compound & space group & system & functional & result & experiment \\
\hline
BiSc3(BO3)4 & C2/c & (11-1) surface & r²SCAN & surface energy 0.81 J/m2 & - \\
trigonal Ag2BaGeS4(01-14) surface & P3121, no. 152 & - & r2SCAN+rVV10 & surface energy 0.58 J/m2 & - \\
orthorhombic CaTiO3 & Pnma & - & PBEsol, harmonic & lowest optical phonon at Γ (negative if imaginary) by PBEsol 33 cm⁻¹; highest phonon at Γ without the LO shift by PBEsol 798 cm⁻¹; lowest phonon among the waves that double the cell (negative if imaginary) by PBEsol 62 cm⁻¹; most imaginary phonon (negative, or 0 if there is none) by PBEsol 0 cm⁻¹; top of the phonon spectrum by PBEsol 799 cm⁻¹; mean phonon frequency by PBEsol 338 cm⁻¹ & - \\
orthorhombic BaBi2Te4 & Pnma, no. 62 & elements: metals & r2SCAN+rVV10 & energy of the cheapest swap of two unlike atoms 1.12 eV & - \\
orthorhombic Mg5Mn2O8 & Immm, no. 71 & - & r2SCAN+U & density 3.96 g/cm³; energy above competing phases 28 meV/atom & - \\
C40 tantalum disilicide(22-43) surface & P6422, no. 181 & - & r²SCAN & surface energy 2.23 J/m2 & - \\
tetragonal Mg26O25 & P4/mmm, no. 123 & - & r²SCAN & energy of formation -2.89 eV/atom & - \\
triclinic Hf6N2O10Yb & P1, no. 1 & - & HSE06 & calculated band gap 1.81 eV & - \\
tetragonal barium peroxide & - & - & an optimally tuned hybrid (PBE-based) & tuned share of exact exchange at short range 34.6 %; spread of the Wannier function that it's tuned on 1.80 Å² & - \\
tetragonal OSb2Sr4 & I4mm, no. 107 & - & r²SCAN & energy of formation -1.82 eV/atom & - \\
rhombohedral CdO6Sn2Zn & R3, no. 146 & - & r²SCAN & volume 12.2 Å³/atom & - \\
orthorhombic Cu3PS2Se2 & Pmn21, no. 31 & - & HSE06 & calculated band gap 1.79 eV & - \\
trigonal Ga2HfS2Se2 & P-3m1, no. 164 & - & r²SCAN & net moment 0.00 μB/atom & - \\
triclinic AgAl7F24 & P-1, no. 2 & spin-unpolarized & r2SCAN0 & volume 10.8 Å³/atom & - \\
Bi2MgO4 & P4/ncc & no spin & HSE06 & calculated band gap 3.67 eV & - \\
Mg3Se2S & P63/mmc & - & HSE06 & calculated least direct gap 3.58 eV & - \\
cubic AsPdSe & P213, no. 198 & - & r²SCAN & net moment 0.00 μB/atom & - \\
orthorhombic Cu9Ga2IrNi4 & Cmmm, no. 65 & - & r2SCAN+rVV10 & energy of formation -0.06 eV/atom & - \\
trigonal Al2GaSe3 & P-31m, no. 162 & - & r2SCAN+rVV10 & density 4.00 g/cm³; energy above competing phases 68 meV/atom; cohesive energy 3.87 eV/atom & - \\
orthorhombic titanium disilicide & Immm, no. 71 & - & r²SCAN & net moment 0.00 μB/atom & - \\
Cs6Ag3MnTa2Te12 & Fddd & - & r2SCAN+rVV10 & bulk modulus 16 GPa & - \\
orthorhombic Mg22O27Ti6 & Cmmm, no. 65 & - & r²SCAN & shear modulus 128 GPa; Young's modulus 310 GPa & - \\
Mg2Cd5Be3S10 & I-4 & (111) surface & r²SCAN & surface energy 0.71 J/m2 & - \\
hexagonal InNNdSb & P63mc, no. 186 & - & HSE06 & volume 24.4 Å³/atom & - \\
hexagonal Li6MgTe4 & P63mc, no. 186 & - & r²SCAN & volume 24.8 Å³/atom & - \\
monoclinic CuNi3O5 & Cm, no. 8 & - & r²SCAN & calculated band gap 0.30 eV & - \\
rhombohedral Al3O6V(0001) surface & R-3, no. 148 & - & r2SCAN+U & ionization energy 4.69 eV & - \\
orthorhombic CuGa2Ir & Cmme, no. 67 & - & r²SCAN & energy of formation -0.36 eV/atom & - \\
tetragonal KMg2NP2Th & P4/nmm, no. 129 & - & r2SCAN+rVV10 & volume 21.1 Å³/atom & - \\
Zr3N4 & Cmcm & - & r²SCAN & shear modulus 123 GPa; Young's modulus 313 GPa & Zr3N4 (Pnma): Young's modulus = 171.5 GPa (film, mean of five paired hardness and modulus readings) \\
orthorhombic CaO4SiZn & Pnma, no. 62 & - & r²SCAN & volume 12.3 Å³/atom & - \\
Sc6HfSe8 & Fm-3m & - & r²SCAN & bulk modulus 79 GPa & - \\